When TlUCl6 (C2/m) is calculated with r2SCAN+rVV10, the volume is 30 Å³/atom.

When PbOsCl₆ (C2/c, No. 15) is calculated with r2SCAN+rVV10, the volume is 25 Å³/atom.

When Ag₅Zn₂Ga₁₂ (C2/m, No. 12) is calculated with r2SCAN, the volume is 19 Å³/atom.

When Rb₂Co₂RhS₄ (Fmmm, No. 69) is calculated with r2SCAN, the volume is 23 Å³/atom.

We ran r2SCAN on Rb2Ag2F7 (P-1) and found that its volume is 20 Å³/atom.

When SrRh₆Ge₄ (P6̄m2, No. 187) is calculated with r2SCAN, the volume is 16 Å³/atom.

We ran r2SCAN+rVV10 on K3AgCu2Br8 (P-3m1) and found that its volume is 30 Å³/atom.

When Sr₂Ni₃GaGe₄ (P4̄m2, No. 115) is calculated with r2SCAN, the volume is 18 Å³/atom.

When NdYCl₃ (C2/m, No. 12) is calculated with r2SCAN+rVV10, the volume is 27 Å³/atom.

We ran r2SCAN+rVV10 on C₁₈H₁₆BrN (P1̄, No. 2) and found that its volume is 9 Å³/atom.

We ran r2SCAN on AcGaWO₆ (P312, No. 149) and found that its volume is 14 Å³/atom.

We ran r2SCAN on CaGeSiO₅ (C2/c, No. 15) and found that its volume is 11 Å³/atom.

We ran r2SCAN+rVV10 on LaCeSe3 (Pnma) and found that its volume is 28 Å³/atom.

We ran r2SCAN on CaZrGeO5 (C2/c) and found that its volume is 13 Å³/atom.

When RbCd3V3O11 (P21/c) is calculated with r2SCAN, the volume is 14 Å³/atom. Experimentally, it has a volume of 14.22 Å³/atom (diffraction).

When Rb₂NaPaS₄ (P2/m, No. 10) is calculated with r2SCAN+rVV10, the volume is 28 Å³/atom.

When Ir₇Si (Fm3̄m, No. 225) is calculated with r2SCAN, the volume is 14 Å³/atom.

When ZrCuSn (Pnma, No. 62) is calculated with r2SCAN, the volume is 19 Å³/atom.

When Ba2PuNbO6 (C2/m) is calculated with r2SCAN, the volume is 16 Å³/atom.

When AgAu₄ (Immm, No. 71) is calculated with r2SCAN, the volume is 17 Å³/atom.

We ran r2SCAN on YPd2Sn (P63/mmc) and found that its volume is 20 Å³/atom. Experimentally, YPd2Sn (Fm-3m) has a volume of 18.81 Å³/atom (diffraction).

When ordered Mg₄In₀.₅Ga₂.₅ (I4̄, No. 82) is calculated with r2SCAN, the volume is 21 Å³/atom.

We ran r2SCAN on YAu6Si2 (P4/mmm) and found that its volume is 18 Å³/atom.

We ran r2SCAN on Rb₂AgBrF₈ (Immm, No. 71) and found that its volume is 17 Å³/atom.